DFT results

Crystal; Symmetry; System; Method; Remark; Magnetic moment [μB/atom]; experiment
Heusler Co2MnSi; Fm-3m; (110) surface, 5.9 Å film; DFT (r2SCAN); -; 1.36; -
MnCoAl2; P4/mmm; -; DFT (LDA); -; 0.39; -
NiPt(11-20) surface; R-3m; 5.3 Å film; DFT (LDA); -; 0.52; -
CoFe2Ni(110) surface; Pmmm; 8.2 Å film; DFT-PBE; -; 1.93; -
Fe4TeSeO12; Cmmm; -; HSEsol; -; 0.22; -
manganese phosphorus triselenide; R-3; 2D form, 2 layers; r2SCAN+rVV10; not the ground state; 1.00; -
1T-VTe2; P-3m1; sheet, 1 layer; PBE+D3(BJ); -; 0.23; -
manganese phosphide(100) surface; Pnma; 5.1 Å film; DFT-PBEsol; -; 1.06; -
RbS2Sm(11-20) surface; R-3m; 6.2 Å film; DFT-PBEsol; -; 1.25; -
CoFeNi; I4mm; -; DFT-PBEsol; -; 1.60; Fe0.333Co0.333Ni0.333 (alloy, Fm-3m): saturation moment per atom 1.702 μB (5 K, SQUID magnetometry)
L12 MnNi3; Pm-3m; (111) surface, 4.1 Å film; DFT-PBE; -; 1.40; -
O4TiV; I-4m2; -; DFT-PBE; -; 0.17; -